DFT results

At the vdW-DF-cx level, Y3IrO (Cmcm) shows a density ρ of 7.98 g/cm^3 and a total density of states (TDOS) at E<sub>F</sub> of 0.68 per eV per atom.
At the r2SCAN+D4, from the Fermi surface level, IrBi3 (Pnma) shows a ⟨ω<sub>p</sub>⟩ of 2.84 eV.
According to HSE06 hybrid DFT, KSrAg<sub>2</sub>Te<sub>4</sub> (Cc) has a formation energy from the elements of -0.83 eV atom⁻¹.
At the HSE06 hybrid DFT level, NdInO3 (Pnma) (remark: 4f levels left out) shows a calculated direct band gap of 4.24 eV and a bandgap calculated with spin–orbit coupling (SOC) of 4.23 eV. Experiment gives it a band gap of 4.13 eV (orthorhombic perovskite, ceramic, diffuse reflectance spectroscopy).